DFT results

[DD-RSH-CAM] post-perovskite magnesium metagermanate in Cmcm, zinc replacing germanium, 1 in 6: theoretical largest gap near EF = 2.494 eV, theoretical gap between the highest occupied and lowest unoccupied levels = 2.298 eV, net spin magnetic moment per cell = 2 μ_B, maximum local spin moment = 0.479 μ_B; vs experiment: undoped MgGeO3 (Pbca): optical gap 5.68 eV (polycrystal, 295 K, diffuse reflectance)
[hybrid DFT (HSE06)] delafossite YCuO2 in R-3m, titanium replacing yttrium, 1 in 7 (remark: doubtful): theoretical largest gap near EF = 2.376 eV; vs experiment: undoped YCuO2 (phase not stated): optical gap 3.5 eV
[SCAN+rVV10] CoPtF6 in R-3, nickel replacing cobalt, 1 in 4: theoretical largest gap near EF = 1.642 eV, theoretical gap between the highest occupied and lowest unoccupied levels = 1.642 eV
[hybrid DFT (HSE06)] Ca2Nb2O7 in Fd-3m, Sb substituting for Nb, 1 in 8: theoretical largest gap near EF = 3.039 eV, theoretical gap between the highest occupied and lowest unoccupied levels = 3.039 eV; vs experiment: undoped Ca2Nb2O7 (phase not stated): band gap 4.3 eV (powder)
[hybrid DFT (HSE06)] BaLaAuTe3 in Cmcm, neutral gold on the lanthanum site, 36-atom cell: theoretical largest gap near EF = 1.244 eV, theoretical gap between the highest occupied and lowest unoccupied levels = 0.000 eV
[GW (G₀W₀@PBEsol)] Sr2PbSnO6 in P21/c: theoretical largest gap near EF = 2.063 eV, theoretical gap between the highest occupied and lowest unoccupied levels = 2.063 eV
[evGW0@r²SCAN] ordered ZnS0.875Se0.125 in P-4m2, cadmium replacing zinc (site 2 of 4), 12.5% Cd: theoretical largest gap near EF = 3.107 eV, theoretical gap between the highest occupied and lowest unoccupied levels = 3.107 eV
[GAM] Ge9Si5 in Cm, tin replacing silicon (site 2 of 5), 1 in 15: theoretical largest gap near EF = 0.765 eV, theoretical gap between the highest occupied and lowest unoccupied levels = 0.765 eV
[DFT (PBEsol)] FeSi2 in Cmce, Be substituting for Si (site 2 of 2), 1 in 16 (remark: doubtful: the moment doesn't fit the electron count, so bands are partly filled on this k-mesh): theoretical largest gap near EF = 0.528 eV, theoretical gap between the highest occupied and lowest unoccupied levels = 0.000 eV; vs experiment: undoped FeSi2 (β, Cmce): band gap 0.86 eV (quasidirect)
[WC] strontium hafnate in R-3, neutral interstitial lithium, 30-atom cell: theoretical largest gap near EF = 3.785 eV, theoretical gap between the highest occupied and lowest unoccupied levels = 0.000 eV; vs experiment: undoped SrHfO3 (cubic perovskite, Pm-3m): band gap 6.1 eV
[hybrid DFT (HSE06)] Ba3Ti2PbO9 in P-3m1, neutral native lead interstitial, 30-atom cell: theoretical largest gap near EF = 3.061 eV, theoretical gap between the highest occupied and lowest unoccupied levels = 3.061 eV
[DFT (PBEsol)] RbAuI4O12 in C2, neutral gold on the iodine site (site 1 of 2), 36-atom cell (remark: doubtful): theoretical largest gap near EF = 0.957 eV; vs experiment: undoped RbAuI4O12 (C2): band gap 2.5 eV
[r²SCAN+SOC] thortveitite-type Sc2Ge2O7 in C2/m: theoretical largest gap near EF = 5.066 eV, theoretical gap between the highest occupied and lowest unoccupied levels = 5.066 eV
[r²SCAN+rVV10] HfSn2S3Se3 in P3m1, arsenic replacing sulfur (site 2 of 3), 1 in 12 (remark: doubtful: the moment doesn't fit the electron count, so bands are partly filled on this k-mesh): theoretical largest gap near EF = 0.695 eV, theoretical gap between the highest occupied and lowest unoccupied levels = 0.000 eV
[RS-DDH] ordered W0.75Mo0.25Se0.5Te1.5 in P3m1, neutral interstitial helium, 36-atom cell: theoretical largest gap near EF = 0.733 eV, theoretical gap between the highest occupied and lowest unoccupied levels = 0.733 eV
[hybrid DFT (HSE06)] AgBiTe2 in R-3m, neutral Te vacancy, 28-atom cell: theoretical largest gap near EF = 0.447 eV, theoretical gap between the highest occupied and lowest unoccupied levels = 0.447 eV; vs experiment: undoped AgBiTe2 (rocksalt (B1), Fm-3m): band gap 0.3 eV
[hybrid DFT (HSE06)] CdHg2Zn3Se6 in Pmm2, neutral zinc vacancy (site 2 of 3), 24-atom cell: theoretical largest gap near EF = 1.057 eV, theoretical gap between the highest occupied and lowest unoccupied levels = 0.000 eV
[DFT (r2SCAN)] Cs2TlSb in P21/m, In substituting for Tl, 25% In: theoretical largest gap near EF = 0.580 eV, theoretical gap between the highest occupied and lowest unoccupied levels = 0.580 eV
[SCAN+rVV10] Mg14CoGe13O42 in R3: theoretical largest gap near EF = 1.755 eV, theoretical gap between the highest occupied and lowest unoccupied levels = 0.683 eV
[RS-DDH] K2Pb2O3 in I213: theoretical largest gap near EF = 2.833 eV, theoretical gap between the highest occupied and lowest unoccupied levels = 2.833 eV
[HLE17] tetragonal calcium tungstate: theoretical largest gap near EF = 4.156 eV, theoretical gap between the highest occupied and lowest unoccupied levels = 4.156 eV
[r²SCANh] wurtzite-stannite MgCu2SiS4: theoretical largest gap near EF = 2.922 eV, theoretical gap between the highest occupied and lowest unoccupied levels = 2.922 eV; vs experiment: optical gap 3.2 eV (at an unstated temperature, by diffuse reflectance)
[DD-PBE0] SnWO5 in C2, aluminum replacing tin, 1 in 4 (remark: doubtful): theoretical largest gap near EF = 1.939 eV
[HSEsol] B1 calcium oxide, strontium replacing calcium, 1 in 27: theoretical largest gap near EF = 5.179 eV, theoretical gap between the highest occupied and lowest unoccupied levels = 5.179 eV; vs experiment: undoped CaO (Fm-3m): band gap 6.9 eV (direct, optical)